Relaxed structures from a DFT study of interstitial Au in Pb2ZrTiO6 (R3m)

They can include metastable forms and reference structures, such as a clean host or a free molecule. Learned potentials proposed many of the starting structures, and made any amorphous part.

A periodic cell (AuO36Pb12Ti6Zr6, charge +1), relaxed in r2SCAN with forces of up to 0.14 eV/Å left:
61
Lattice="5.7339 -6.621 -4.7477 -2.867 8.2762 -4.7477 5.7339 6.621 4.7477" pbc="T T T"
O 4.132 2.508 -7.548
Ti 2.908 1.661 -6.203
O 5.591 -1.639 -5.345
O 4.321 5.715 -5.281
O 4.31 0.881 -5.24
O 2.723 3.282 -5.222
O 1.411 5.809 -5.178
O 7.135 5.832 -5.205
Pb 0.204 3.466 -4.906
Pb 5.883 3.297 -4.809
Pb 2.378 7.996 -4.705
Zr 5.757 -0.106 -3.911
Zr 8.599 5.053 -3.884
Zr 2.961 4.922 -3.831
O 7.163 -1.314 -3.023
O 4.225 -0.846 -2.785
O 5.727 1.698 -2.77
O 4.347 3.946 -2.809
O 1.349 4.132 -2.799
O 7.075 4.127 -2.765
O 2.921 6.675 -2.751
O 8.595 6.739 -2.804
O 1.408 8.953 -2.774
O 7.149 8.994 -2.827
O 3.049 -3.253 -2.719
O 4.164 9.174 -2.737
Pb 5.674 -3.286 -2.462
Pb 5.866 6.782 -2.51
Pb 3.096 1.695 -2.441
Pb 0.023 6.579 -2.432
Au 7.162 0.798 -1.551
Ti 8.617 -1.767 -1.536
Ti 2.778 -1.686 -1.533
Ti 0.06 3.305 -1.483
Ti 2.903 8.273 -1.527
Ti 5.761 3.449 -1.406
O 5.525 5.093 -0.589
O 2.844 -0.021 -0.503
O 4.324 2.474 -0.484
O 10.061 2.479 -0.496
O 1.419 2.553 -0.45
O 1.457 7.36 -0.489
O 7.173 7.394 -0.536
O 4.316 12.347 -0.528
O 8.623 -0.091 -0.406
O 4.266 7.564 -0.423
O 2.681 9.893 -0.449
O 7.1 2.98 -0.135
Pb 8.66 4.93 -0.126
Pb 2.945 5.035 -0.118
Pb 11.353 0.125 -0.047
Zr 2.803 1.669 0.903
Zr 8.556 1.711 0.873
Zr 5.802 6.604 0.892
Pb 3.383 8.578 1.69
O 7.224 5.606 1.903
O 4.172 5.795 1.897
O 4.359 10.708 1.883
O 3.09 3.302 2.031
O 5.764 8.357 1.956
Pb 5.698 3.211 2.201

A periodic cell (AuO78Pb26Ti13Zr13, charge +1), relaxed in r2SCAN:
131
Lattice="11.4679 -3.3105 4.7477 8.6009 1.6552 -9.4954 2.867 8.2762 9.4954" pbc="T T T"
O 9.903 2.534 -7.613
Ti 8.615 1.668 -6.231
O 7.259 0.712 -5.296
O 12.982 0.686 -5.316
O 10.109 0.937 -5.31
O 8.506 3.302 -5.303
Pb 11.492 3.396 -4.8
Zr 11.456 -0.067 -3.986
Zr 17.276 -0.072 -3.883
Zr 8.608 4.974 -3.872
Pb 14.902 1.919 -3.06
O 18.682 -1.028 -2.851
O 15.601 -0.767 -2.905
O 17.272 1.739 -2.883
O 5.785 1.792 -2.889
O 10.073 3.968 -2.898
O 7.042 4.19 -2.863
O 11.484 1.705 -2.823
O 12.803 4.151 -2.813
Pb 11.413 6.746 -2.475
Pb 8.73 1.713 -2.445
Ti 14.421 -1.765 -1.569
Au 12.902 0.779 -1.62
Ti 5.738 3.297 -1.522
Ti 17.262 3.345 -1.479
Ti 11.477 3.437 -1.438
O 2.802 0.01 -0.567
O 4.331 2.435 -0.584
O 15.81 2.476 -0.594
O 7.191 2.565 -0.568
O 17.188 4.991 -0.564
O 11.218 5.093 -0.645
O 14.342 -0.111 -0.452
O 8.583 -0.001 -0.541
O 10.053 2.49 -0.541
O 18.688 2.553 -0.549
O 12.98 7.384 -0.549
O 10.108 7.611 -0.543
O 12.841 2.986 -0.194
Pb 5.734 -0.045 -0.063
Pb 17.189 0.057 -0.06
Pb 14.345 4.928 -0.096
Pb 8.603 4.976 -0.056
Pb 11.03 -0.195 0.104
Zr 14.302 1.672 0.848
Zr 2.883 1.644 0.881
Zr 8.543 1.705 0.889
Zr 11.484 6.623 0.874
Zr 17.202 6.605 0.887
O 12.918 5.529 1.789
O 11.567 -1.578 1.926
O 4.33 0.654 1.888
O 15.822 0.773 1.855
O 6.998 0.896 1.884
O 12.761 0.941 1.947
O 2.969 3.395 1.871
O 8.672 3.42 1.909
O 14.587 3.386 1.941
O 20.238 3.407 1.899
O 7.199 5.634 1.87
O 18.723 5.694 1.871
O 9.9 5.845 1.892
O 15.638 5.875 1.917
O 11.646 8.344 1.907
O 9.989 0.724 1.972
Pb 11.538 3.261 2.211
Pb 14.314 8.276 2.233
Pb 8.552 -1.697 2.324
Pb 14.382 -1.662 2.277
Pb 17.112 3.219 2.268
Pb 5.745 3.384 2.304
Pb 8.649 8.187 2.275
Ti 5.728 0.009 3.207
Ti 14.344 4.939 3.223
Ti 20.063 4.947 3.244
Ti 11.509 -0.01 3.284
Ti 8.615 4.952 3.257
O 14.091 6.634 4.073
O 10.106 -0.914 4.224
O 7.211 -0.747 4.194
O 12.96 -0.746 4.203
O 5.642 1.607 4.243
O 17.084 1.672 4.165
O 12.937 4.043 4.163
O 7.169 4.096 4.168
O 18.716 4.061 4.194
O 4.325 4.151 4.195
O 10.015 4.169 4.239
O 8.505 6.622 4.191
O 19.998 6.635 4.166
O 11.35 1.624 4.25
O 15.803 4.293 4.255
Pb 8.832 1.723 4.596
Pb 17.229 6.595 4.613
Pb 14.373 1.607 4.696
Pb 11.468 6.621 4.667
Pb 5.816 6.665 4.684
Zr 11.523 3.319 5.629
Zr 17.213 3.297 5.611
Zr 5.729 3.384 5.624
Zr 8.646 8.302 5.626
O 15.717 6.949 6.379
O 7.258 2.435 6.607
O 9.948 2.486 6.63
O 5.874 5.097 6.638
O 11.527 5.063 6.642
O 12.778 7.448 6.586
O 7.039 7.535 6.61
O 12.951 2.327 6.657
O 15.669 2.491 6.659
O 17.466 5 6.665
O 4.36 7.327 6.652
O 10.064 7.328 6.671
Pb 11.555 0.022 7.043
Pb 8.63 4.959 7.028
Pb 14.36 5.025 6.998
Ti 14.346 1.682 7.999
Ti 5.76 6.624 8
Ti 11.434 6.605 7.961
O 12.966 0.698 8.92
O 10.098 5.736 8.94
O 15.843 5.663 8.876
O 7.263 5.916 8.929
O 12.953 5.865 8.934
O 18.707 5.854 8.918
O 14.256 3.251 8.998
Pb 2.915 8.251 9.433
Pb 11.497 3.356 9.462
Zr 14.386 4.939 10.361
O 12.818 4.159 11.365
O 8.765 6.723 11.356

A periodic cell (AuO36Pb12Ti6Zr6, charge +1), relaxed in r2SCAN with forces of up to 0.14 eV/Å left:
61
Lattice="5.7339 -6.621 -4.7477 -2.867 8.2762 -4.7477 5.7339 6.621 4.7477" pbc="T T T"
O 4.183 2.405 -7.683
Ti 2.997 1.597 -6.34
Pb 0.572 3.574 -5.498
O 5.844 -1.642 -5.359
O 2.921 3.323 -5.36
O 4.356 0.848 -5.314
O 4.256 5.866 -5.285
O 4.484 -4.163 -5.163
O 1.377 5.858 -5.186
O 7.079 5.877 -5.088
Pb 5.906 3.266 -4.877
Zr 5.646 -0.058 -3.949
Zr 2.985 4.928 -3.872
Zr 8.646 4.976 -3.941
O 4.223 -0.966 -2.855
O 7.241 -0.942 -2.922
O 1.47 3.954 -2.86
O 7.149 4.001 -2.897
O 1.425 8.819 -2.912
O 4.169 9.05 -2.878
O 5.798 1.644 -2.782
O 4.426 4.042 -2.802
O 2.833 6.637 -2.795
O 8.546 6.588 -2.714
O 7.132 8.933 -2.737
Pb 6.068 -3.27 -2.584
Pb 2.793 1.746 -2.589
Pb 0.196 6.575 -2.583
Pb 5.959 6.688 -2.527
O 0.436 1.391 -2.397
Pb 8.117 1.393 -2.422
Ti 2.918 -1.61 -1.567
Ti 2.827 8.31 -1.622
Ti 8.728 -1.726 -1.501
Ti 0.102 3.291 -1.483
Ti 5.712 3.343 -1.517
O 2.554 10.051 -0.783
O 2.711 0.047 -0.654
O 5.873 4.979 -0.588
O 4.256 12.457 -0.562
O 8.486 -0.027 -0.536
O 7.246 2.573 -0.494
O 4.293 7.397 -0.533
O 1.474 7.463 -0.512
O 4.41 2.509 -0.44
O 1.57 2.694 -0.399
O 7.262 7.444 -0.441
Pb 0.179 0.025 -0.316
Pb 8.49 4.915 -0.276
Pb 5.857 -0.148 -0.112
Pb 2.831 5.045 -0.129
Au 4.345 9.031 0.741
Zr 8.716 1.634 0.761
Zr 2.946 1.656 0.818
Zr 5.818 6.588 0.877
O 7.276 5.512 1.784
O 4.279 5.666 1.947
O 8.58 3.239 2.037
O 4.42 10.68 1.99
O 2.836 3.28 2.082
Pb 5.992 3.283 2.116

A periodic cell (AuO78Pb26Ti13Zr13, charge +1), relaxed in r2SCAN:
131
Lattice="11.4679 -3.3105 4.7477 8.6009 1.6552 -9.4954 2.867 8.2762 9.4954" pbc="T T T"
O 9.912 2.541 -7.621
Ti 8.586 1.652 -6.225
O 12.928 0.754 -5.338
O 15.776 0.864 -5.299
O 10.084 1.046 -5.256
O 8.499 3.35 -5.326
O 7.231 0.791 -5.249
Pb 11.436 3.283 -4.791
Zr 11.431 0.016 -3.918
Zr 8.585 4.956 -3.867
Zr 17.212 0.002 -3.843
O 15.691 -0.913 -2.863
O 18.707 -0.927 -2.862
O 11.562 1.723 -2.866
O 10.047 3.967 -2.881
O 12.92 -0.919 -2.771
O 5.835 1.728 -2.786
O 17.23 1.74 -2.843
O 7.034 4.16 -2.839
O 12.762 4.161 -2.844
Pb 14.333 1.635 -2.455
Pb 8.628 1.674 -2.464
Pb 11.61 6.608 -2.463
Ti 14.369 -1.675 -1.462
Ti 5.76 3.323 -1.483
Ti 11.467 3.308 -1.498
Ti 17.189 3.29 -1.488
O 8.471 -0.008 -0.559
O 14.255 0.017 -0.585
O 10.056 2.396 -0.573
O 15.767 2.437 -0.559
O 11.365 4.945 -0.567
O 17.122 4.955 -0.572
O 10.071 7.502 -0.551
O 2.818 -0.014 -0.528
O 4.324 2.453 -0.55
O 12.914 2.537 -0.545
O 7.199 2.586 -0.511
O 18.643 2.555 -0.542
O 12.95 7.347 -0.536
O 15.871 -2.247 -0.432
Pb 11.541 -0.039 -0.085
Pb 8.632 4.896 -0.072
Pb 14.276 4.947 -0.126
Pb 5.747 -0.003 -0.043
Pb 17.177 -0.028 -0.04
Zr 8.6 1.642 0.88
Zr 2.882 1.683 0.87
Zr 14.34 1.662 0.885
Zr 11.427 6.663 0.872
O 7.215 5.508 1.822
O 12.874 5.55 1.783
O 11.416 -1.594 1.907
O 10.073 0.682 1.878
O 15.794 0.665 1.874
O 4.36 0.762 1.906
O 7.041 0.823 1.888
O 12.787 0.753 1.851
O 2.863 3.433 1.88
O 8.758 3.37 1.896
O 14.386 3.397 1.9
O 20.064 3.41 1.903
O 18.596 5.687 1.912
O 9.906 5.794 1.894
O 15.582 5.844 1.886
O 11.618 8.361 1.94
Pb 8.879 -1.572 2.2
Pb 11.359 3.328 2.244
Pb 14.313 8.346 2.241
Pb 14.425 -1.608 2.284
Pb 17.279 3.32 2.314
Pb 5.752 3.388 2.274
Pb 8.514 8.378 2.279
Ti 14.185 4.99 3.119
Ti 11.508 0.011 3.247
Ti 5.706 0.079 3.229
Ti 20.141 4.932 3.233
Ti 8.584 4.991 3.24
O 13.904 6.767 3.968
Pb 17.675 6.965 3.959
O 10.076 -0.876 4.198
O 12.912 -0.82 4.175
O 5.693 1.636 4.224
O 11.418 1.659 4.162
O 17.122 1.671 4.179
O 4.299 4.131 4.181
O 7.167 4.085 4.169
O 12.876 4.148 4.177
O 15.713 4.106 4.184
O 18.657 4.117 4.218
O 10.022 4.2 4.2
O 8.422 6.646 4.154
O 20.039 6.621 4.168
Pb 5.766 6.685 4.596
Pb 11.526 -3.223 4.71
Pb 8.524 1.629 4.712
Pb 14.408 1.731 4.712
Pb 11.482 6.588 4.664
Au 15.738 5.728 5.451
Zr 5.729 3.321 5.633
Zr 11.387 3.254 5.576
Zr 8.608 8.286 5.645
Zr 17.274 3.308 5.668
O 7.198 2.363 6.624
O 15.706 2.42 6.635
O 9.878 2.467 6.62
O 12.961 2.465 6.635
O 11.518 5.024 6.633
O 6.993 7.479 6.6
O 12.727 7.487 6.603
O 5.742 5.044 6.658
O 4.277 7.307 6.731
O 10.015 7.269 6.67
Pb 8.589 4.981 7.015
Pb 11.474 -0.061 7.06
O 17.585 4.766 7.066
Pb 13.862 4.696 7.173
Ti 14.33 1.584 8.014
Ti 5.717 6.648 7.981
Ti 11.403 6.648 7.993
O 12.905 0.762 8.936
O 10.026 5.725 8.918
O 7.203 5.849 8.881
O 14.257 3.248 9
O 12.851 5.841 8.99
O 15.869 5.753 9.071
Pb 11.393 3.313 9.491
Zr 8.529 4.956 10.291
Zr 14.37 4.937 10.385
O 12.738 4.139 11.374
O 8.622 6.69 11.373

A periodic cell (AuO36Pb12Ti6Zr6, charge +1), relaxed in r2SCAN with forces of up to 0.14 eV/Å left:
61
Lattice="5.7339 -6.621 -4.7477 -2.867 8.2762 -4.7477 5.7339 6.621 4.7477" pbc="T T T"
O 4.231 2.487 -7.444
Ti 2.89 1.59 -6.226
O 4.252 0.757 -5.304
O 4.375 5.712 -5.25
O 1.407 5.785 -5.301
O 7.163 5.771 -5.339
O 5.678 -1.716 -5.207
O 2.689 3.158 -5.098
Pb 0.215 3.363 -5.124
Pb 3.133 -1.709 -4.972
Pb 5.953 3.325 -5.011
Au 5.7 -4.939 -3.959
Zr 5.816 0.069 -3.984
Zr 8.665 4.912 -3.875
Zr 2.951 4.979 -3.91
O 5.645 1.807 -2.944
O 6.96 4.181 -2.884
O 1.191 4.329 -2.928
O 8.454 6.726 -2.908
O 4.014 9.198 -2.915
O 4.22 -0.864 -2.846
O 2.766 6.724 -2.843
O 1.363 9.03 -2.833
O 7.162 -0.816 -2.715
Pb 5.987 6.663 -2.661
Pb 0.204 6.761 -2.687
Pb 3.064 1.74 -2.645
O 4.114 4.02 -2.605
Pb 8.866 1.619 -2.542
Pb 5.789 -2.742 -2.398
O 6.784 8.92 -2.445
Ti 0.151 3.411 -1.692
Ti 2.884 -1.637 -1.576
Ti 8.641 -1.635 -1.57
Ti 5.806 3.308 -1.554
Ti 2.926 8.251 -1.545
O 1.771 2.755 -0.825
O 7.183 2.451 -0.609
O 1.418 7.471 -0.577
O 4.309 7.516 -0.567
O 2.778 -0.082 -0.488
O 4.457 2.272 -0.5
O 10.036 2.484 -0.525
O 7.259 7.211 -0.517
O 2.711 9.903 -0.53
O 4.305 12.336 -0.531
O 8.621 -0.073 -0.44
O 5.58 4.843 -0.429
Pb 3.021 4.886 -0.32
Pb 5.697 0.168 -0.155
Zr 8.571 1.621 0.847
Zr 2.864 1.704 0.77
Zr 5.8 6.617 0.753
O 2.904 3.478 1.797
O 8.543 3.374 1.897
O 5.739 8.381 1.901
O 7.135 5.693 2.001
O 4.214 5.904 1.99
Pb 5.81 3.187 2.123
O 4.227 10.669 2.074
Pb 5.794 6.063 4.008

A periodic cell (AuO78Pb26Ti13Zr13, charge +1), relaxed in r2SCAN:
131
Lattice="11.4679 -3.3105 4.7477 8.6009 1.6552 -9.4954 2.867 8.2762 9.4954" pbc="T T T"
O 9.877 2.533 -7.609
Ti 8.614 1.684 -6.243
O 12.916 0.742 -5.309
O 7.201 0.765 -5.323
O 10.066 0.93 -5.285
O 15.766 0.862 -5.3
O 8.497 3.311 -5.302
Pb 11.385 3.297 -4.803
Zr 8.573 4.978 -3.87
Zr 11.46 -0.002 -3.846
Zr 17.176 -0.012 -3.839
O 12.931 -0.981 -2.871
O 18.649 -0.983 -2.859
O 11.576 1.774 -2.881
O 9.979 3.963 -2.85
O 6.961 4.226 -2.877
O 12.614 4.259 -2.893
O 15.648 -0.853 -2.828
O 17.191 1.746 -2.849
O 5.804 1.764 -2.823
Pb 8.636 1.654 -2.5
Pb 14.398 1.661 -2.481
Pb 11.477 6.61 -2.469
O 15.39 3.884 -2.434
Ti 14.315 -1.655 -1.487
Ti 5.722 3.327 -1.499
Ti 11.483 3.318 -1.506
Ti 17.151 3.3 -1.475
O 8.475 0.022 -0.559
O 10.097 2.381 -0.589
O 18.658 2.535 -0.581
O 7.2 2.607 -0.552
O 12.992 2.612 -0.59
O 11.329 4.961 -0.56
O 12.935 7.365 -0.551
O 10.099 7.538 -0.586
O 2.759 0.002 -0.541
O 14.199 -0.037 -0.524
O 4.34 2.403 -0.535
O 15.906 2.25 -0.434
O 17.037 4.89 -0.43
Pb 14.444 4.954 -0.167
Pb 11.49 -0.065 -0.07
Pb 17.182 0.115 -0.078
Pb 8.595 5.02 -0.129
Pb 5.78 0.051 -0.005
Zr 8.631 1.697 0.791
Zr 2.854 1.655 0.894
Zr 14.324 1.665 0.877
Zr 11.506 6.62 0.863
Zr 17.186 6.611 0.906
O 9.808 5.94 1.778
O 11.552 -1.56 1.88
O 15.723 0.638 1.927
O 4.353 0.746 1.909
O 10.032 0.706 1.897
O 12.752 0.842 1.882
O 7.058 0.946 1.922
O 2.956 3.413 1.899
O 8.779 3.408 1.911
O 14.487 3.42 1.884
O 20.165 3.431 1.872
O 7.189 5.62 1.878
O 18.679 5.721 1.932
O 15.603 5.905 1.934
O 11.571 8.373 1.876
O 12.862 5.651 1.987
Pb 8.623 -1.929 2.202
Pb 14.421 -1.587 2.294
Pb 5.719 3.2 2.315
Pb 11.496 3.316 2.252
Pb 17.149 3.317 2.294
Pb 14.307 8.203 2.301
Pb 8.603 8.374 2.26
Ti 8.677 5.072 3.116
Ti 11.537 -0.018 3.217
Ti 14.326 4.964 3.249
Ti 5.669 -0.052 3.254
Ti 20.072 4.931 3.27
Pb 8.674 1.071 3.969
O 10.36 4.461 3.98
O 10.064 -0.883 4.194
O 12.95 -0.739 4.195
O 5.647 1.643 4.231
O 11.336 1.664 4.152
O 17.059 1.672 4.181
O 13.056 3.977 4.244
O 18.722 4.018 4.217
O 4.308 4.22 4.211
O 7.142 4.174 4.169
O 15.858 4.263 4.19
O 8.533 6.623 4.174
O 14.226 6.618 4.216
O 20.009 6.6 4.2
Pb 14.346 1.665 4.701
Pb 5.817 6.528 4.711
Pb 11.444 6.629 4.661
Pb 17.155 6.566 4.715
Au 8.537 3.363 5.445
Zr 11.499 3.338 5.589
Zr 17.197 3.291 5.638
Zr 8.61 8.376 5.58
Zr 5.671 3.256 5.682
O 12.871 2.326 6.636
O 15.579 2.565 6.64
O 5.779 5.042 6.641
O 17.273 5.04 6.639
O 11.584 5.091 6.615
O 10.048 7.349 6.635
O 7.093 7.431 6.647
O 9.926 2.519 6.735
O 4.35 7.31 6.654
O 12.763 7.564 6.71
Pb 11.45 0.067 7.035
Pb 14.385 4.895 7.027
Pb 8.593 5.495 7.177
Ti 14.333 1.633 8.012
Ti 11.532 6.644 8.004
Ti 5.678 6.661 8.017
O 12.914 0.754 8.937
O 14.186 3.309 8.939
O 15.771 5.718 8.92
O 10.096 5.76 9
O 18.636 5.844 8.96
O 7.161 5.896 9.005
O 12.932 5.904 8.98
Pb 11.485 3.307 9.423
Zr 14.385 4.944 10.366
O 12.752 4.219 11.356
O 8.679 6.755 11.382
Pb 14.304 4.961 14.215

A periodic cell (AuO36Pb12Ti6Zr6, charge -1), relaxed in r2SCAN with forces of up to 0.29 eV/Å left:
61
Lattice="5.7339 -6.621 -4.7477 -2.867 8.2762 -4.7477 5.7339 6.621 4.7477" pbc="T T T"
O 4.163 2.443 -7.666
Ti 2.845 1.704 -6.249
O 4.343 0.85 -5.362
O 4.322 5.691 -5.366
O 2.864 3.3 -5.299
O 1.463 5.845 -5.302
O 7.146 5.855 -5.249
O 5.444 -1.903 -5.062
Pb 5.872 3.244 -4.978
Pb 3.03 -1.597 -4.894
O 7.269 1.427 -4.678
Zr 5.834 0.024 -4.002
Zr 8.585 4.938 -3.92
Zr 2.894 4.971 -3.931
O 3.378 6.872 -3.187
O 1.34 3.884 -2.955
Pb -0.455 6.832 -3.035
O 4.168 -0.772 -2.879
O 7.034 4.053 -2.901
O 7.122 -0.902 -2.757
O 5.523 1.714 -2.758
O 4.282 4.086 -2.769
O 8.587 6.674 -2.833
O 7.172 8.974 -2.819
O 4.14 9.306 -2.848
O 1.384 8.947 -2.717
Pb 5.926 -3.193 -2.597
Pb 8.737 1.537 -2.648
Pb 3.033 1.789 -2.554
Pb 5.71 6.619 -2.528
Ti 2.97 -1.592 -1.589
Ti 5.841 3.254 -1.608
Ti 2.9 8.303 -1.552
Ti 8.621 -1.686 -1.477
Ti 0.007 3.257 -1.502
Au 1.686 6.06 -1.53
O 1.421 2.45 -0.555
O 7.174 2.493 -0.571
O 4.355 7.535 -0.583
O 2.891 10.057 -0.625
O 2.852 -0.049 -0.48
O 10.11 2.263 -0.542
O 4.314 2.49 -0.476
O 5.707 4.96 -0.539
O 4.367 12.382 -0.539
O 8.453 -0.083 -0.442
O 7.247 7.469 -0.449
Pb 5.928 0 -0.252
Pb 5.739 9.933 -0.075
Pb 3.369 4.696 0.018
Zr 2.932 1.62 0.842
Zr 8.638 1.673 0.845
Zr 5.84 6.628 0.855
O 8.606 3.456 1.826
O 2.823 3.353 1.939
O 4.175 5.854 1.944
O 5.595 8.341 1.88
O 4.337 10.704 1.928
O 7.204 5.752 1.984
Pb 6.016 3.278 2.258
Pb 5.677 6.706 4.576

A periodic cell (AuO36Pb12Ti6Zr6, charge -1), relaxed in r2SCAN with forces of up to 0.23 eV/Å left:
61
Lattice="5.7339 -6.621 -4.7477 -2.867 8.2762 -4.7477 5.7339 6.621 4.7477" pbc="T T T"
O 4.244 2.423 -7.383
Ti 2.753 1.59 -6.385
O 4.207 0.227 -5.505
O 2.304 3.599 -5.537
Pb 6.153 3.548 -5.295
O 7.243 5.865 -5.258
O 5.992 -1.661 -5.23
O 1.482 6.023 -5.153
O 4.37 -4.003 -5.056
O 4.397 5.817 -5.124
Au 3.963 2.315 -4.26
Zr 5.612 0.046 -3.902
Zr 2.86 4.893 -3.892
Zr 8.616 4.917 -3.861
O 7.075 4.035 -2.851
O 8.445 6.706 -2.876
O 7.247 9.013 -2.945
O 4.242 -0.944 -2.812
O 7.242 -0.847 -2.793
O 1.327 4.082 -2.849
O 2.791 6.68 -2.755
O 4.253 8.978 -2.729
O 1.502 9.12 -2.738
Pb 5.478 -3.355 -2.641
Pb 8.271 1.679 -2.505
Pb -0.05 6.462 -2.51
Pb 5.577 6.458 -2.504
O 5.904 1.581 -2.421
O 4.334 4.35 -2.433
Pb 2.376 1.378 -2.296
Ti 8.448 -1.616 -1.573
Ti -0.113 3.323 -1.452
Ti 2.85 8.22 -1.498
Ti 2.853 -1.75 -1.442
Ti 5.651 3.291 -1.438
O 8.68 0.047 -0.563
O 4.226 7.351 -0.482
O 7.097 7.565 -0.464
O 2.915 9.902 -0.461
O 2.977 0.032 -0.439
O 1.477 2.56 -0.425
O 7.245 2.607 -0.412
O 5.934 4.986 -0.431
O 1.381 7.59 -0.411
O 4.396 12.455 -0.353
O 4.39 2.605 -0.257
Pb 2.69 4.824 -0.264
Pb 11.128 -0.191 -0.203
Pb 5.811 9.842 -0.164
Pb 5.489 -0.083 -0.132
Pb 8.484 4.963 -0.125
Zr 2.761 1.599 0.935
Zr 8.478 1.617 0.901
Zr 5.618 6.6 0.854
O 4.282 5.628 1.97
O 7.231 5.759 2.006
O 2.901 3.352 2.055
Pb 5.527 3.421 2.113
O 5.715 8.326 2.056
O 4.342 10.824 2.134
O 8.691 3.286 2.158

A periodic cell (AuO78Pb26Ti13Zr13, charge -1), relaxed in r2SCAN:
131
Lattice="11.4679 -3.3105 4.7477 8.6009 1.6552 -9.4954 2.867 8.2762 9.4954" pbc="T T T"
O 9.964 2.407 -7.556
Ti 8.604 1.65 -6.263
O 9.984 0.767 -5.288
O 12.886 0.834 -5.317
O 15.765 0.813 -5.325
O 7.123 0.933 -5.286
O 8.662 3.316 -5.302
Pb 11.483 3.45 -4.804
Zr 11.392 0.046 -3.897
Zr 17.126 -0.018 -3.883
Zr 8.639 5.016 -3.842
O 12.966 -0.923 -3.022
O 7.082 4.084 -2.965
O 18.716 -0.849 -2.866
O 17.203 1.741 -2.86
O 12.826 4.117 -2.902
O 11.596 1.737 -2.787
O 10.137 4.105 -2.822
O 15.711 -0.886 -2.737
Pb 14.152 1.727 -2.551
O 5.956 1.634 -2.521
Pb 8.36 1.709 -2.493
Pb 11.462 6.685 -2.431
Ti 14.223 -1.682 -1.718
Ti 5.672 3.301 -1.505
Ti 11.457 3.34 -1.478
Ti 17.188 3.378 -1.516
O 13.767 0.277 -0.835
O 8.534 0.043 -0.564
Pb 17.62 0.288 -0.573
O 18.717 2.537 -0.587
O 11.527 5.052 -0.597
O 12.894 7.516 -0.552
O 2.951 -0.034 -0.482
O 15.895 2.424 -0.503
O 7.336 2.677 -0.53
O 13.024 2.754 -0.526
O 17.272 4.97 -0.535
O 10.08 7.539 -0.548
O 10.18 2.507 -0.437
O 4.388 2.569 -0.391
Pb 5.678 -0.005 -0.069
Pb 11.499 0.024 -0.135
Pb 8.438 4.872 -0.088
Pb 14.216 4.872 -0.105
Au 15.442 -0.998 0.419
Zr 14.356 1.586 0.828
Zr 2.839 1.617 0.931
Zr 8.581 1.659 0.879
Zr 11.42 6.593 0.878
Zr 17.169 6.609 0.864
O 14.396 3.432 1.826
O 11.512 -1.549 1.909
O 4.405 0.841 1.939
O 7.066 0.829 1.883
O 12.797 0.851 1.857
O 2.837 3.381 1.922
O 8.586 3.447 1.893
O 20.082 3.439 1.925
O 13.032 5.787 1.86
O 18.796 5.873 1.876
O 11.496 8.37 1.898
O 10.099 0.869 1.987
O 10.009 5.728 1.952
O 15.742 5.789 1.958
O 7.301 5.903 1.968
O 15.853 1.07 2.246
Pb 17.054 3.166 2.24
Pb 8.504 8.134 2.204
Pb 8.469 -1.707 2.287
Pb 5.657 3.209 2.285
Pb 11.387 3.211 2.258
Pb 14.236 8.158 2.27
Pb 13.898 -1.868 2.466
Ti 14.296 4.906 3.2
Ti 5.694 -0.009 3.253
Ti 11.366 0.025 3.252
Ti 8.614 4.954 3.258
Ti 20.032 4.962 3.26
O 7.088 8.501 3.953
O 15.785 4.098 4.146
O 10.013 -0.776 4.218
O 5.777 1.654 4.205
O 11.516 1.659 4.207
O 4.282 4.073 4.18
O 10.045 4.052 4.169
O 12.923 4.118 4.179
O 7.175 4.201 4.225
O 14.395 6.59 4.175
O 20.167 6.672 4.168
O 12.884 -0.746 4.284
O 17.452 1.686 4.257
O 18.667 4.245 4.258
O 8.848 6.548 4.286
Pb 16.953 6.504 4.493
Pb 14.249 1.521 4.63
Pb 11.306 6.607 4.639
Pb 5.733 6.66 4.627
Pb 8.589 1.625 4.716
Pb 22.773 6.555 4.718
Zr 11.46 3.321 5.616
Zr 17.164 3.267 5.609
Zr 5.753 3.351 5.62
Zr 8.545 8.357 5.582
O 17.086 5.089 6.513
O 9.966 2.405 6.614
O 15.703 2.373 6.645
O 11.435 5.078 6.609
O 7.155 7.312 6.622
O 4.426 7.502 6.621
O 10.17 7.465 6.573
O 12.955 2.396 6.663
O 7.267 2.476 6.679
O 5.685 5.05 6.704
O 12.909 7.341 6.719
Pb 11.577 0.12 7.008
Pb 8.588 5.094 7.001
Pb 14.197 5.083 6.982
Ti 14.36 1.691 7.985
Ti 5.736 6.57 8.005
Ti 11.422 6.686 7.973
O 15.678 5.84 8.85
O 14.348 3.304 8.948
O 7.178 5.797 8.943
O 9.985 5.857 8.884
O 12.946 0.809 8.963
O 12.815 5.76 8.954
Pb 11.436 3.353 9.451
Zr 14.28 4.973 10.313
O 12.86 4.078 11.368
O 8.63 6.74 11.364
